KCu5S3 (space group P4/nbm); r2SCAN; density 5.21 g/cm³; energy above competing phases 62 meV/atom; cohesive energy 3.65 eV/atom
BaNiAs (space group Pnma); PBEsol; net moment 0.00 μB/atom
half-Heusler ZrNiSn (space group F-43m); r2SCAN+rVV10; density 7.88 g/cm³; energy above competing phases -191 meV/atom; cohesive energy 5.56 eV/atom; vs measured: density 7.81 g/cm³ (MgAgAs type, X-ray density, X-ray powder diffraction)
W2Os2Ir (space group Cmcm); r2SCAN; energy of formation -0.09 eV/atom
YCu2TlP2 (space group P-3m1); r2SCAN; energy of formation -0.67 eV/atom
Hf2S(10-10) surface (space group P6_3/mmc); r2SCAN; work function 4.17 eV
crystal of ZnTe with phosphorus doping of 10^17.25 per cm³, thermally annealed at 400 °C following 930 °C growth at anion share 0.6 under hydrogen at 10^0 bar; VASP (PBEsol with hybrid band edges) (remark: in holes, at the solubility limit); log10 of the doping limit per cm³ 18.91
BaTaO3 (space group Pm-3m), (100) surface; r2SCAN; surface energy 1.31 J/m2
ScZr2Si4Te2 (space group I4/mmm); r2SCAN; net moment 0.00 μB/atom
NpAl4 (space group Imma); r2SCAN; density 6.04 g/cm³; energy above competing phases -13 meV/atom; cohesive energy 4.06 eV/atom; states at Fermi level 0.33 per eV per atom; vs measured: density 6.037 g/cm³ (X-ray density)
NaBaThF7 (space group P21/m); LDA; net moment 0.00 μB/atom
Tl3TaSe4 (space group I-43m); DD-r2SCANH with spin-orbit coupling; theoretical band gap 2.67 eV
BaAg4S3 (space group R-3m); r2SCAN+rVV10; density 6.26 g/cm³; energy above competing phases 42 meV/atom; cohesive energy 3.69 eV/atom
Li2PdCl6 (space group C2); r2SCAN+rVV10; energy of formation -1.27 eV/atom
rhombohedral perovskite LaAlO3, gap: HSE06, wavelength: 589, thickness: 500; r2SCAN with independent particles and HSE06's gap, where absorption reaches 1 per μm (remark: by direct transitions alone, 0.50 eV above the indirect gap); photon energy at which absorption reaches 1 per μm 5.81 eV
TlCuThSe3(0 1 0) surface (space group Cmcm); HSE06, with the vacuum from r2SCAN+rVV10; ionisation energy by HSE06 4.86 eV; electron affinity by HSE06 at the most stable face 2.61 eV
MnO/MgO/Ag(100) under 2% compressive strain; VASP (PBE+U); work function 2.85 eV; ordering energy 36.2 meV; film's stress -11.1 N/m; work of separation 0.357 J/m²
Nb3B3C (space group Cmcm), (010) surface; r2SCAN; surface energy 2.32 J/m2
AuBe (space group Pm-3m), (211) surface; PBE; work function 4.64 eV
Ba2CuO2I (space group C2/m); HSE06; theoretical band gap 3.57 eV
Pd2In3 (space group P-3m1); r2SCAN; energy of formation -0.56 eV/atom; vs measured: formation enthalpy -276.2 kJ/mol (powder, 320 K, liquid-tin solution calorimetry)
TlAl3P2S2 (space group P3m1); rev-vdW-DF2; volume 23.1 Å³/atom
10 um of 2H-Al3GaN4 at a doping level of 2.9E16/cm3; PBEsol; energy above the binaries 4.5 meV per atom
KGaH2 (space group Pnma); r2SCAN; net moment 0.00 μB/atom
Bi2OS2 (space group P4/nmm); r2SCAN+rVV10; exfoliation energy 37.2 meV/Å²; exfoliation energy without the dispersion term 19.3 meV/Å²
MgTiN2 (space group R-3m); r2SCAN; volume 9.8 Å³/atom
dimer-reconstructed surface with H–Si–Si(O)(O)–H units, strained by −0.5 percent; PBE; strain and crowding energy 0.94 eV per dimer; ionisation energy 4.47 eV
Pd6InPo2(0 0 1) surface (space group I4mm); PET-MAD, on a structure that it relaxed and DFT didn't; adsorption energy of C by a learned potential, which relaxed the structure 3.95 eV; adsorption energy of CO by a learned potential, which relaxed the structure -0.94 eV; adsorption energy of C less that of CO by a learned potential, which relaxed the structure 4.89 eV
Na7Lu8PdS16 (space group Cm); r2SCAN; theoretical band gap 0.46 eV
CeRhGe (space group Pnma); r2SCAN; energy of formation -0.95 eV/atom
NaBH3 (space group P6_3mc); r2SCAN; energy of formation -0.35 eV/atom
ScAu2 (space group I4/mmm), (110) surface; r2SCAN+rVV10; surface energy 1.46 J/m2